First-principles data

Os2Ga5Al (Cmm2) by r2SCAN meta-GGA -> formation energy -0.3 eV per atom
rhombohedral AuGe5Te4 (No. 166) by r2SCAN meta-GGA -> lowest plasma frequency of any direction 4.72 eV, highest plasma frequency of any direction 5.17 eV, plasma frequency along a 4.72 eV, plasma frequency along b 4.72 eV, plasma frequency along c 5.17 eV, root-mean-square Fermi velocity 8.13 10⁵ m/s
orthorhombic AlGe (No. 51) by r2SCAN meta-GGA -> root-mean-square Fermi velocity 9.15 10⁵ m/s, plasma frequency along a 6.49 eV, plasma frequency along b 6.16 eV, plasma frequency along c 1.78 eV
C54 TiSi2 (Fddd), spin-orbit: if heavy by phonons alone in r2SCAN, at 300 K -> phonon-limited resistivity at 300 K 11.13 μΩ cm, mean free path of electrons at 300 K in r2SCAN, with any correction for spin-orbit coupling 12.2 nm [observed: resistivity 18 μΩ cm (C54)]
tetragonal As2PtSr4 (No. 122) by HSE06 hybrid DFT -> calculated band gap 1.5 eV
tetragonal NNb10Zr(001) (No. 129) by r2SCAN meta-GGA -> surface energy 1.8 J/m²
monoclinic B4Ba3Be4O21Si4 (No. 7) by r2SCAN meta-GGA -> formation energy -3.0 eV per atom
monoclinic HgSb3Zn2 (No. 14) by AMSET without the carriers' screening of phonons (r2SCAN's bands fitted to HSE06's, with spin-orbit coupling) -> mobility of holes at 600 K by AMSET 64 cm²/(V s), peak power factor with holes at 600 K by AMSET 39.0 μW/(cm K²), Seebeck coefficient with 10¹⁹ holes per cm³ at 600 K by AMSET 405 μV/K, peak figure of merit with holes at 600 K for an assumed lattice 1.39, mobility of holes at 600 K by AMSET along the second-best axis 49 cm²/(V s), rate at which polar phonons scatter holes in the pure crystal at 600 K 38.9 per ps
tetragonal BLiSe2 (No. 122), temperature: 300 by r2SCAN+rVV10 -> lattice thermal conductivity in its best direction at 300 K by the Boltzmann equation in r2SCAN 11.24 W/(m K), mean lattice thermal conductivity with one isotope of each element at 300 K by the Boltzmann equation in r2SCAN 10.93 W/(m K), share of the heat-carrying phonons' scattering that is by four-phonon collisions at 300 K by the Boltzmann equation in r2SCAN 7.0 %, free path beyond which half of the heat is carried at 300 K by the Boltzmann equation in r2SCAN 68.2 nm, lattice thermal conductivity along a at 300 K by the Boltzmann equation in r2SCAN 10.03 W/(m K), lattice thermal conductivity along b at 300 K by the Boltzmann equation in r2SCAN 10.03 W/(m K)
orthorhombic Al2Ga4P4S3(100) (No. 36) by r2SCAN meta-GGA -> surface energy 0.6 J/m²
hexagonal DyInPt (No. 189) by r2SCAN meta-GGA -> formation energy -1.1 eV per atom
ZnNiSe2 (Pmm2) by r2SCAN meta-GGA -> largest atomic moment 1.31 μB, magnetisation 0.00 T, lead of parallel spins over the best other order -72 meV per magnetic atom
tetragonal AgAuNa4 (No. 124), spin-orbit: if heavy by the bands' velocities (r2SCAN, with PBEsol's spin-orbit correction) -> plasma energy in r2SCAN 5.64 eV
rhombohedral CaCu2GeSnTe4 (No. 160) by r2SCAN+rVV10 -> lowest optical vibration -28 cm⁻¹, highest vibration at Γ, with the longitudinal shift 227 cm⁻¹
rhombohedral LiSSi (No. 166) by r2SCAN+D4 with the gap of HSE06 -> shortest wavelength at which a waveguide's dispersion is anomalous 1102 nm
tetragonal HfO4Sn (No. 113) by r2SCAN meta-GGA -> net magnetic moment 0.0 μB per atom
Zn4PdO5 (P42/mmc) by r2SCAN, harmonic -> lowest optical phonon at Γ (negative if imaginary) by r2SCAN 33 cm⁻¹, highest phonon at Γ without the LO shift by r2SCAN 616 cm⁻¹, lowest phonon among the waves that double the cell (negative if imaginary) by r2SCAN 16 cm⁻¹, most imaginary phonon (negative, or 0 if there is none) by r2SCAN 0 cm⁻¹, top of the phonon spectrum by r2SCAN 616 cm⁻¹, mean phonon frequency by r2SCAN 325 cm⁻¹
tetragonal Ga2Te5 (No. 87) by HSE06 hybrid DFT -> calculated least direct gap 1.56 eV [observed: Ga2Te5 (I4/m): smallest direct gap 1.36 eV (film, optical absorption corrected for scattering)]
rhombohedral BBr3Mo8S16(0001) (No. 146) by r2SCAN+rVV10 -> surface energy 0.1 J/m²
patrónite (S4V) by HSE06 hybrid DFT -> calculated band gap 2.6 eV [observed: band gap 1.0 eV (approximate)]
I-Cu2Se4W, temperature: 600, bands: hse06, carriers: holes, doping: 19 by strained cells' levels (r2SCAN, without spin-orbit coupling) -> holes' deformation potential 1.1 eV
cubic ThTl3 (No. 221) by linear response in PBEsol -> electron-phonon coupling λ 0.40
rhombohedral Pt4Se3Te (No. 160) by vdW-DF3-opt2 -> density 11.58 g/cm³, energy above competing phases 44 meV/atom, states at Fermi level 0.56 per eV per atom
orthorhombic O3PbPo (No. 33) by r2SCAN+rVV10 -> net magnetic moment 0.0 μB per atom
rhombohedral BaO3Ti (No. 160) by G₀W₀@r2SCAN, with spin-orbit coupling where it matters, at 300 K -> density-of-states mass of the holes by G0W0 4.91 mₑ
Hg3W4Mo2Se12 (C2/m), temperature: 300 by r2SCAN+rVV10 -> lattice thermal conductivity in its best direction at 300 K by the Boltzmann equation in r2SCAN 10.68 W/(m K), mean lattice thermal conductivity with one isotope of each element at 300 K by the Boltzmann equation in r2SCAN 7.70 W/(m K), share of the heat-carrying phonons' scattering that is by four-phonon collisions at 300 K by the Boltzmann equation in r2SCAN 10.0 %, free path beyond which half of the heat is carried at 300 K by the Boltzmann equation in r2SCAN 41.6 nm, lattice thermal conductivity along a at 300 K by the Boltzmann equation in r2SCAN 10.68 W/(m K), lattice thermal conductivity along b at 300 K by the Boltzmann equation in r2SCAN 10.53 W/(m K)
Heusler GeMnRu2(100) by r2SCAN meta-GGA -> surface energy 2.6 J/m²
rhombohedral AsGaO2SiY2Zn (No. 160) by r2SCAN+rVV10 -> net magnetic moment 0.0 μB per atom
C40 Ge2Nb, spin-orbit: if heavy by anisotropic Eliashberg theory in r2SCAN -> superconducting temperature by anisotropic Eliashberg theory in r2SCAN, with any correction for spin-orbit coupling 7.9 K
rhombohedral N2ScZr (No. 166) by r2SCAN+rVV10 -> width of the clear window above the lowest plasmon 0.37 eV, width of the hyperbolic range of photon energy 0.00 eV, chroma C* 75, lightness L* 79, redness a* 18, yellowness b* 72
Ni2WTe2 (Pnma) by r2SCAN meta-GGA -> bulk modulus 37 GPa
rhombohedral Cu5Li2S5 (No. 160) by r2SCAN meta-GGA -> calculated band gap 0.0 eV